First-principles data

According to HSE, CsUVO6 (cesium uranium vanadium oxide) in P2_1/c has a calculated direct band gap of 3.91 eV.
At the HSE level, Ba3MgTa2O9 in P63/mmc shows a calculated direct band gap of 5.13 eV.
According to HSE, Ba2AlSe4 (barium aluminum selenide) in P2_1/c has a calculated direct band gap of 1.93 eV and a calculated E_g^SOC of 1.91 eV.
According to HSE, MgTa2O6 in P42/mnm has a calculated direct band gap of 4.48 eV and a calculated E_g^SOC of 4.45 eV. Measurements on it find a band gap of 4.28 eV (absorption edge in optical transmission).
According to HSE, erbium aluminate in Pnma (remark: 4f levels left out) has a calculated direct band gap of 7.81 eV.
At the HSE level, β-magnesium molybdate in C2/m shows a calculated direct band gap of 5.22 eV and a calculated E_g^SOC of 5.18 eV. Experimentally, it has an optical gap of 4.97 eV (the energy at which the edge's Urbach tails converge, from 100 to 500 K, by optical absorption, on a single crystal).
At the HSE level, perovskite gadolinium orthogallate shows a calculated direct band gap of 5.72 eV, a mass density of 8.14 g cm⁻³ and a formation energy ΔE_cp relative to the most competing phases of 39 meV atom⁻¹.
According to HSE06+D3, BeAl2SiN4 in Pc has a calculated direct band gap of 6.56 eV, a mass density of 3.36 g cm⁻³ and a formation energy ΔE_cp relative to the most competing phases of 19 meV atom⁻¹.
According to HSE, RuGa3 intermetallic in P4_2/mnm has a calculated direct band gap of 1.24 eV.
At the HSE level, cryolite-type Na3CuF6 shows a calculated direct band gap of 4.47 eV.
According to r2SCAN+U, MnPd3O6 (manganese palladium oxide) in Cmmm has a calculated direct band gap of 0.38 eV.
According to HSE, RbY3O5 (rubidium yttrium oxide) in Pnma has a calculated direct band gap of 5.25 eV.
According to HSE, AgIn8(PF6)7F6 in P1 has a calculated direct band gap of 3.49 eV.
At the HSE level, LaPrCr2O6 (lanthanum praseodymium chromium oxide) in Pmc2_1 (remark: 4f levels left out) shows a calculated direct band gap of 4.45 eV.
At the HSE level, kesterite-type copper magnesium tin selenide shows a calculated direct band gap of 0.97 eV.
At the HSE level, CuZnGaTe3 (copper zinc gallium telluride) in Cm shows a calculated direct band gap of 1.10 eV, a calculated E_g^SOC of 0.93 eV, a mass density of 5.72 g cm⁻³ and a formation energy ΔE_cp relative to the most competing phases of 13 meV atom⁻¹.
According to r²SCAN, cadmium uranate in Cmmm has a calculated direct band gap of 2.27 eV.
At the HSE level, Mg6Se5S in C2/m shows a calculated direct band gap of 2.91 eV and a calculated E_g^SOC of 2.66 eV.
At the HSE level, ZnN2H4Te in P21 shows a calculated direct band gap of 3.37 eV.
According to HSE, AgSbSe in Pnma has a calculated direct band gap of 0.63 eV.
According to r²SCAN, magnesium orthovanadate in Cmce has a calculated direct band gap of 3.70 eV. Measurements on it find an optical gap of 3.85 eV (fundamental absorption boundary, optical absorption).
According to HSE, Ba3SbI3 in I4_132 has a calculated direct band gap of 1.93 eV and a calculated E_g^SOC of 1.81 eV.
According to HSE, CoTi2O5 in Cmcm has a calculated direct band gap of 3.09 eV.
At the HSE level, SrP in P-62m shows a calculated direct band gap of 1.84 eV and a calculated E_g^SOC of 1.12 eV.
At the HSE level, K4Hf5O12 (potassium hafnium oxide) in P-3m1 shows a calculated direct band gap of 4.73 eV and a calculated E_g^SOC of 4.73 eV.
At the HSE level, ThTiO4 in I41/amd shows a calculated direct band gap of 5.74 eV and a calculated E_g^SOC of 5.40 eV.
At the r2SCANh level, Ag7TaS6 (silver tantalum sulfide) in Pc shows a calculated direct band gap of 1.65 eV, a calculated E_g^SOC of 1.64 eV, a mass density of 6.23 g cm⁻³ and a formation energy ΔE_cp relative to the most competing phases of 10 meV atom⁻¹.
According to HSE, sudovikovite (platinum diselenide) has a calculated direct band gap of 0.87 eV.
At the HSE level, MgZr2O5 (magnesium zirconium oxide) in Cmcm shows a calculated direct band gap of 6.23 eV, a calculated E_g^SOC of 6.10 eV, a mass density of 4.44 g cm⁻³ and a formation energy ΔE_cp relative to the most competing phases of 32 meV atom⁻¹.
According to HSE, K5CuSb2 in R-3m has a calculated direct band gap of 1.66 eV.
At the HSE level, SiTe in R3m shows a calculated direct band gap of 0.37 eV.
At the r2SCAN+rVV10 level, LiTbS2 (lithium terbium sulfide) in R-3m (remark: 4f levels left out) shows a calculated direct band gap of 3.20 eV.